Calculated properties

According to bond-order (force field), Cd3SeTe2 (P3m1) (+1% uniaxial strain along [0001]) has a ΔE vs. the undeformed cell of 0.578 meV per atom and a uniaxial tensile stress (negative in compression) of 0.573 GPa.
At the PBEsol level, a 2D sheet of MnCl2 (remark: not the ground state) shows a conduction band minimum below the vacuum level of 4.59 eV.
At the PBE level, ordered Hf0.5Ti0.5Si (Cmmm, no. 65) shows a unit cell dimension a of 3.776 Å, a unit cell dimension b of 4.509 Å, a c-axis length of 7.594 Å, a theoretical density of 7.257 g/cm³ and an average nearest-neighbor distance of 2.645 Å.
At the HSEsol level, monoclinic GaAlO3 (C2/m, no. 12) shows a theoretical E_g^dir of 5.377 eV. Measurements on GaAlO3 (alloy, R-3c) find a band gap of 6.45 eV (film, XPS energy-loss onset).
At the PBE+D3(BJ) level, SiCO4 (Cmmm, no. 65) (at 5 GPa) shows a theoretical band gap E_g of 2.08 eV.
At the PBE level, In6P4AsSb (Cm, no. 8) shows a unit cell dimension a of 22.44 Å, a unit cell dimension b of 4.319 Å, a c-axis length of 7.490 Å, a theoretical density of 4.896 g/cm³, an average nearest-neighbor distance of 2.610 Å and a conventional unit cell angle β of 109.4 deg.
According to PBEsol, cubic antiperovskite Ca3PbO has an enthalpy of formation of -1.64 eV per atom.
According to PBEsol, Fe5Ni2 (C2/m, no. 12) has an enthalpy of formation of 0.07 eV per atom.
At the PBEsol level, SrRu2HfO6 (R32) (on the lattice of SrAl2HfO6) shows a magnetic moment of 0.11 Bohr magnetons per atom.
At the PBE level, PtGe (P6_3/mmc, no. 194) shows an electronic density of states near the Fermi level (within about 0.2 eV) of 0.464 states/eV per atom, an average Fermi velocity of 7.682 10⁵ m/s and an E − E(Pnma) of 34.88 meV per atom.
According to LDA, WS3 (P4/ncc, no. 130) has a theoretical band gap E_g of 0.93 eV.
At the PBEsol level, Rb2InGaSe4 (I-42m) shows a unit cell dimension a of 8.217 Å, a c-axis length of 6.779 Å, a theoretical density of 4.872 g/cm³ and an average nearest-neighbor distance of 2.707 Å.
At the PBEsol level, Mg3Zn2Se5 (Immm) (remark: doubtful) shows a CBM effective mass of 0.23 mₑ.
At the PET-OMat-S (machine-learned potential) level, GaAlNAs (R3m, no. 160) shows an atomic volume of 17.0 Å³/atom.
According to PBE, Ba2ZrTaO6 (P4/mmm) has a B_0 of 162 GPa.
According to PBEsol, TaTi2N3 (R32, no. 155) has an electronic density of states near the Fermi level (within about 0.2 eV) of 0.741 states/eV per atom.